Within PET-MAD-S 1.6 (machine-learned potential), niobium [#70] (at 9 GPa) is found to have a softest optical mode frequency at q = 0 (negative if unstable) of 23.36 1/cm.
MgIr3 [#44] (-1.5% biaxial strain in the (001) plane) was studied in HSEsol, where its mean atomic volume equals 13.7 Å³ per atom.
CoGaSn [#216] was studied in DFT (PBEsol), where its elastic stiffness constant C44 equals 45.10 GPa, its free-carrier plasma energy averaged over all directions equals 6.333 eV, its direction-averaged ρλ equals 7.875 10⁻¹⁶ Ω m², its Poisson's ratio (Hill) equals 0.332, its speed of sound (longitudinal, polycrystalline) equals 4.713 km s⁻¹ and its polycrystalline shear wave velocity equals 2.363 km s⁻¹.
tetragonal magnesium hydride was studied in DFT (r2SCAN), where its calculated band gap equals 4.38 eV.
Sn5Si [#189] was studied in AM05 (remark: doubtful), where its DOS near EF (about ±0.2 eV) equals 0.476 states/eV per atom.
Within hybrid DFT (HSE06), Mn2NiGe [P4/mmm] is found to have a calculated band gap of 0.00 eV.
Sr2AgAuCu2Si4 [C222] was studied in MACE-MPA-0 (machine-learned potential), where its mean atomic volume equals 19.1 Å³ per atom.
NaCaCdAs [F-43m] was studied in DFT (PBEsol) (remark: without LO-TO splitting), where its top zone-centre optical mode equals 182 1/cm.
CsK4H5 [#12] was studied in DFT (PBEsol), where its bulk modulus B0 equals 13 GPa.
AlBP2 [#115] (+1% biaxial strain in the (001) plane, other dimensions held) was studied in WC, where its calculated Eg (direct) equals 0.703 eV.
Within WC, α-NaFeO2-type SrHfN2 [R-3m] (+2% biaxial strain in the (0001) plane) is found to have a calculated band gap of 0.37 eV.
Within PET-OMat-S (machine-learned potential), InGa3Al2Sb6 [#156] is found to have an elastic stiffness constant C44 of 21.19 GPa, a Poisson's ratio (Hill) of 0.257, a HV (empirical estimate) of 3.700 GPa, a speed of sound (longitudinal, polycrystalline) of 3.902 km s⁻¹, a polycrystalline shear wave velocity of 2.232 km s⁻¹ and a θD from the mean sound velocity of 234.6 K.
CoRuF6 [#148] (at 3 GPa) was studied in SCAN+rVV10, where its magnetic moment equals 0.62 μB/atom.
ZnCdHg2SeTe3 [Pmm2] was studied in N12, where its bulk modulus B0 equals 41 GPa.
VRuNi [#187] was studied in DFT (PBEsol), where its softest optical mode frequency at q = 0 (negative if unstable) equals -129.1 1/cm.
AlNb2MoW2 [#12] was studied in hybrid DFT (HSE06), where its calculated band gap equals 0.00 eV.
InGa4As2Sb3 [#160] (-0.75% uniaxial strain along [0001]) was studied in DFT (r2SCAN), where its softest optical mode frequency at q = 0 (negative if unstable) equals 34.02 1/cm.
Tl2SCl4IBr [#107] was studied in DFT (LDA), where its ΔEf equals -0.70 eV atom⁻¹.
Within PET-OMAD-S (machine-learned potential), TiNb2B4 [Immm] is found to have a Hill-averaged shear modulus GH of 191.2 GPa, a Hill-averaged Young's modulus of 450.9 GPa, a Poisson's ratio (Hill) of 0.179, a speed of sound (longitudinal, polycrystalline) of 8.644 km s⁻¹, a polycrystalline shear wave velocity of 5.405 km s⁻¹ and a θD from the mean sound velocity of 821.8 K.
Within PET-OMat-S (machine-learned potential), Cu2Ga2SeS3 [#5] is found to have a mean atomic volume of 19.9 Å³ per atom.
Zr4InB2S [#187] was studied in DFT (r2SCAN), where its calculated density equals 6.092 g/cm^3, its average distance from each atom to its closest neighbor equals 2.536 angstrom, its cell length a equals 3.493 angstrom, its c-axis lattice parameter equals 13.76 angstrom and its ⟨dNN⟩ (B site, 6-fold coordination) equals 2.399 angstrom.
Within PET-OMAD-S (machine-learned potential), Pt5Al [#123] (remark: without LO-TO splitting) is found to have a top zone-centre optical mode of 354 1/cm.
Within r2SCAN+D3(BJ), 1T-platinum disulfide is found to have a mean atomic volume of 18.5 Å³ per atom. In experiments on it, the volume is 18.26 Å³/atom (diffraction).
CaCuAs [#194] was studied in hybrid DFT (HSE06), where its calculated band gap equals 0.64 eV.
Within HSE12, V5Ru3 [Cmmm] is found to have a mean atomic volume of 12.9 Å³ per atom.
Sc4PdNi2Cu [#166] was studied in DFT (PBEsol), where its mean atomic volume equals 16.1 Å³ per atom.
Within PET-OMat-S (machine-learned potential), CdCuGe2P4 [#82] is found to have a Hill-averaged shear modulus GH of 30.46 GPa, a Hill-averaged Young's modulus of 80.02 GPa, an elastic stiffness constant C11 of 98.35 GPa, an elastic stiffness constant C12 of 62.48 GPa, an elastic stiffness constant C13 of 57.24 GPa and an elastic stiffness constant C33 of 94.03 GPa.
Within DFT (PBEsol), Be4SO3 [Cm] is found to have an avg. distance from O to its 4 NNs of 1.723 angstrom and an avg. distance from S to its 4 NNs of 1.959 angstrom.
Fe2Mn2Al [#166] was studied in DFT (r2SCAN), where its DOS near EF (about ±0.2 eV) equals 0.535 states/eV per atom, its spin polarization near EF equals -27.59 % and its largest local spin magnetic moment μ_spin equals 3.466 μ_B.
Within DFT (PBEsol), La2PTe [#166] is found to have a bulk modulus B0 of 69 GPa.
Within r2SCAN+D3(BJ), Na2RaSnSe4 [I-42m] is found to have a hole effective mass (harmonic mean over directions) of 1.090 m₀ and a largest normal-mode wavenumber at the simulation cell's Brillouin-zone center of 237.0 1/cm.
ZrCuIn [#216] was studied in DFT (PBEsol), where its DOS near EF (about ±0.2 eV) equals 0.156 states/eV per atom, its mean magnitude of the group velocity on the Fermi surface equals 2.777 10⁵ m/s, its Hill-averaged shear modulus GH equals 60.02 GPa, its Hill-averaged Young's modulus equals 152.7 GPa, its elastic stiffness constant C11 equals 203.8 GPa and its elastic stiffness constant C12 equals 65.27 GPa.